{"formula": "2H ε-GaSe", "experiment": "highest zone-centre phonon 307.1 cm⁻¹ (epsilon (2H) layered polytype, 294 K, Raman scattering)", "xc": "PBE+D3(BJ)", "remark": "without LO-TO splitting", "highest zone-center phonon frequency [cm-1]": 310}
{"formula": "AlGdO₃", "sg": "C2/m", "xc": "SevenNet-l3i5 (machine-learned potential)", "remark": "without LO-TO splitting", "highest zone-center phonon frequency [cm-1]": 758}
{"formula": "PbBi₂Y", "sg": "P4/mmm", "xc": "DFT (PBEsol)", "remark": "without LO-TO splitting", "highest zone-center phonon frequency [cm-1]": 107}
{"formula": "Fe3Cu3Se4", "sg": "Cm", "xc": "PET-OMat-S (machine-learned potential)", "remark": "without LO-TO splitting", "highest zone-center phonon frequency [cm-1]": 242}